Simulation summary

RPBE+D3 gives CeZn₅ [P6/mmm] (+2.4% biaxial (11-20) strain at constant perpendicular cell length) (remark: doubtful) a near-Fermi-level density of states (DOS, window half-width ≈ 0.2 eV) of 1.166 states/eV per atom and a spin polarisation near the Fermi level of 61.45 %. LDA gives C₂CoNi [P4/mmm] (lattice fixed to that of CoNiB₂) a near-Fermi-level density of states (DOS, window half-width ≈ 0.2 eV) of 0.679 states/eV per atom, an average Fermi velocity of 4.175 10⁵ m/s, a spin polarisation near the Fermi level of -13.41 % and a largest single-site spin moment (m_max) of 0.662 μB. r²SCAN gives Ag₄Bi [Ccce] a near-Fermi-level density of states (DOS, window half-width ≈ 0.2 eV) of 0.301 states/eV per atom. GGA-PBEsol gives TaW [Cmmm] (+1% strain applied along the [010] axis) a near-Fermi-level density of states (DOS, window half-width ≈ 0.2 eV) of 0.746 states/eV per atom and an average Fermi velocity of 6.386 10⁵ m/s. GGA-PBE gives MoRu [P-6m2] a near-Fermi-level density of states (DOS, window half-width ≈ 0.2 eV) of 0.936 states/eV per atom and an average Fermi velocity of 4.891 10⁵ m/s. GGA-PBE gives SnHfGe2 [R3m] (remark: doubtful) a near-Fermi-level density of states (DOS, window half-width ≈ 0.2 eV) of 0.142 states/eV per atom. LAK predicts that CHf₂Si [R-3m] has a near-Fermi-level density of states (DOS, window half-width ≈ 0.2 eV) of 0.338 states/eV per atom and an average Fermi velocity of 6.306 10⁵ m/s. WC predicts that Co₆FeMn [P4/mmm] has a near-Fermi-level density of states (DOS, window half-width ≈ 0.2 eV) of 1.519 states/eV per atom, a spin polarisation near the Fermi level of -17.54 % and a largest single-site spin moment (m_max) of 2.540 μB. LAK gives As₄CdGeP₂ [P-6m2] (at 3 gigapascals) a near-Fermi-level density of states (DOS, window half-width ≈ 0.2 eV) of 0.292 states/eV per atom. r²SCAN+rVV10 gives Ir₃LaSi₂ [P6/mmm] (lattice fixed to that of LaIr₃Ge₂) a near-Fermi-level density of states (DOS, window half-width ≈ 0.2 eV) of 0.342 states/eV per atom. GGA-PBEsol predicts that RuNi2Al [Fm-3m] (on the lattice of MnNi2Al) has a near-Fermi-level density of states (DOS, window half-width ≈ 0.2 eV) of 1.351 states/eV per atom, an average Fermi velocity of 1.501 10⁵ m/s, a spin polarisation near the Fermi level of -49.31 % and a largest single-site spin moment (m_max) of 0.510 μB. MS2 gives RuIr2 [Amm2] (on the lattice of RuCo2) (remark: doubtful: it relaxed to a cell whose proportions differ from the given one's by over 8%) a near-Fermi-level density of states (DOS, window half-width ≈ 0.2 eV) of 0.797 states/eV per atom. PBE+D3(BJ) predicts that Hg6PAs [P-6m2] (at 1 GPa) has a near-Fermi-level density of states (DOS, window half-width ≈ 0.2 eV) of 0.463 states/eV per atom. AM05 gives cesium cobalt trichloride [P6₃/mmc] (ferromagnetic (0001) planes stacked antiferromagnetically) a near-Fermi-level density of states (DOS, window half-width ≈ 0.2 eV) of 1.477 states/eV per atom and a largest single-site spin moment (m_max) of 2.398 μB. Experiment gives CsCoCl3 (P63/mmc) an ordered moment of 3.11 μB (single crystal, for Co, neutron diffraction). GGA-PBEsol predicts that Ni₆SbSe₂ [I4mm] (lattice fixed to that of Ni₆SbTe₂) has a near-Fermi-level density of states (DOS, window half-width ≈ 0.2 eV) of 0.879 states/eV per atom. r²SCAN gives TaTiN [P4/nmm] (-0.5% biaxial strain in the (100) plane) a near-Fermi-level density of states (DOS, window half-width ≈ 0.2 eV) of 0.798 states/eV per atom, a strain energy per atom of 0.692 meV atom⁻¹ and an average in-plane stress (tensile positive) of -1.747 GPa.